monoclinic AgCu2Sn intermetallic (P21/m); PBE; density of states N(E) averaged over approximately EF ± 0.2 eV: 0.281 states/eV per atom
trigonal RuCoNi intermetallic (P3m1), Au dopant on a Ru site, 11.1% Au; PBE; density of states N(E) averaged over approximately EF ± 0.4 eV: 1.450 states/eV per atom; spin polarisation near the Fermi level: -24.52 %; net spin magnetic moment per cell: 20.15 Bohr magnetons; largest atomic spin magnetic moment: 1.682 Bohr magnetons
pyrite-type OsSe2, S dopant on a Se site, 1 in 16; PBE (remark: doubtful); density of states N(E) averaged over approximately EF ± 0.4 eV: 0.082 states/eV per atom
VO2(R); PW91; magnetic moment per atom: 0.3 μ_B/atom
monoclinic Cd3HgSe4 (cadmium mercury selenide) (Pm); PBE; formation enthalpy: -0.5 eV atom⁻¹
monoclinic InAlO3 (indium aluminum oxide) (C2/m), (100) surface plane, 6.3 Å film; MACE-MPA-0 (machine-learned potential); surface energy σ: 0.4 J/m2
rhombohedral CdSnAs2 (cadmium tin arsenide) (R-3m); optB88-vdW; density of states N(E) averaged over approximately EF ± 0.2 eV: 0.649 states/eV per atom; average band velocity magnitude at EF: 6.984 10⁵ m/s
monoclinic CaZnBr4 (calcium zinc bromide) (C2/m); PBE+D3(BJ); crystallographic density Dx: 4.143 g/cm3; average nearest-neighbor distance ⟨dNN⟩: 2.694 Å; mean interatomic distance between calcium and its 6 nearest neighbouring atoms: 2.865 Å
tetragonal MgCd4Se5 (magnesium cadmium selenide) (I-4m2), (100) surface plane, 4.3 Å film; PBE+D3(BJ) (remark: doubtful: it includes the strain energy of another functional's geometry); surface energy σ: 0.5 J/m2
tetragonal SnGe (tin germanide) (I-4m2); PBE; crystallographic density Dx: 5.297 g/cm3; average nearest-neighbor distance ⟨dNN⟩: 2.691 Å; mean interatomic distance between germanium and its 4 nearest neighbouring atoms: 2.691 Å; mean interatomic distance between tin and its 4 nearest neighbouring atoms: 2.691 Å
tetragonal LaNbO4, (001) surface plane, 11.7 Å film; rev-vdW-DF2; E_vac − E_VBM: 7.0 eV
orthorhombic TiSi (titanium silicide) (Cmmm), (010) surface plane, 10.5 Å film; r2SCAN; density of states N(E) averaged over approximately EF ± 0.2 eV: 0.642 states/eV per atom
rhombohedral ZrTiCS (R3m), (11-20) surface plane, 10.0 Å film; vdW-DF-cx (remark: doubtful: it includes the strain energy of another functional's geometry); surface energy σ: 2.4 J/m2
zinc-blende GaAs (F-43m); PET-OMat-S (machine-learned potential); atomic volume: 24 Å³ per atom; vs observed: volume 22.59 Å³/atom (diffraction)
willemite-II Si3N4 (I-43d), neutral interstitial Li, 28-atom cell, from the pure elements; r2SCAN+rVV10 (remark: doubtful: it includes the strain energy of another functional's geometry); defect formation enthalpy ΔHf: 4.6 eV
NaSrAs (P-62m), Se substituting for As (next to 6 Na and 3 Sr), 1 in 9; rev-vdW-DF2 (remark: doubtful: it includes the strain energy of another functional's geometry); substitutional energy: -0.3 eV
hexagonal InGaSe2 (indium gallium selenide) (P63mc), 2D form, 4 layers; optB88-vdW (remark: doubtful); E_vac − E_VBM: 5.9 eV
tetragonal Ti2PdZn intermetallic (P4/mmm), neutral Zn antisite on the Ti site, under +2% of biaxial strain in the (001) plane, 32-atom cell; PBEsol; average displacement of first-nearest-neighbor atoms away from the defect site: -0.023 Å; greatest distance moved by any host atom: 0.127 Å
tetragonal KNa3In4Te8 (potassium sodium indium telluride) (P422); r2SCAN; electron effective mass m*: 0.26 m0
tetragonal WMo2 intermetallic (I4/mmm), (001) surface plane, 18.8 Å film; LDA; calculated band gap: 0.0 eV
orthorhombic MnAs (manganese arsenide) (Pnma); PBEsol; formation enthalpy: -0.3 eV atom⁻¹; vs observed: MnAs (P63/mmc): formation enthalpy -13.7 kcal/mol (298 K)
cubic Be4TeSe3 (P-43m), neutral Se monovacancy, 32-atom cell; HSE06@PBE; calculated width of the largest electronic gap close to EF: 1.996 eV; calculated occupied-unoccupied gap: 1.996 eV
rhombohedral ScAlN2 (scandium aluminum nitride) (R-3m), (10-10) surface plane, 5.2 Å film; LDA; average nearest-neighbor distance ⟨dNN⟩: 1.917 Å; separation of the film's two opposite outermost atomic planes: 4.800 Å; shortest interatomic distance d_min: 1.810 Å
orthorhombic W3MoS8 (tungsten molybdenum sulfide) (Imm2), neutral S monovacancy (site 4 of 4), 24-atom cell, from the pure elements; LAK (remark: doubtful: it includes the strain energy of another functional's geometry); defect formation enthalpy ΔHf: 2.7 eV
cubic La4Mg3Zn intermetallic (Im-3m); PBE; incompressibility: 36 GPa
anti-CdCl2-type Cs2O (R-3m), F substituting for O, under +2% of biaxial strain in the (0001) plane, 25% F; PBEsol (remark: doubtful); net spin magnetic moment per cell: 0.125 Bohr magnetons; largest atomic spin magnetic moment: 0.001 Bohr magnetons
monoclinic Ba4Si7Ge (C2); PET-OMat-S (machine-learned potential); formation enthalpy: -0.3 eV atom⁻¹
TaW (Cmmm), (010) surface, 9.3 Å film; r2SCAN; surface energy σ: 2.9 J/m2
omega-phase Ti; PBEsol; density of states N(E) averaged over approximately EF ± 0.2 eV: 0.949 states/eV per atom; average band velocity magnitude at EF: 2.322 10⁵ m/s
monoclinic AlGa5As6 (aluminum gallium arsenide) (Cm); PBE; harmonic mean of the directional hole effective masses: 0.067 m0; VRH shear modulus G: 39.80 GPa; E_Hill: 98.81 GPa; Poisson's ratio from the Hill-averaged bulk and shear moduli: 0.241; Vickers hardness (empirical model): 6.009 GPa
chalcopyrite CuGaS2 (I-42d), (110) surface plane, 7.6 Å film; LDA (remark: doubtful: it includes the strain energy of another functional's geometry); surface energy σ: 0.8 J/m2
rhombohedral GaAlO3 (gallium aluminum oxide) (R3c), Pb dopant on an Al site, 1 in 8; r2SCAN; net spin magnetic moment per cell: 1 Bohr magnetons; largest atomic spin magnetic moment: 0.140 Bohr magnetons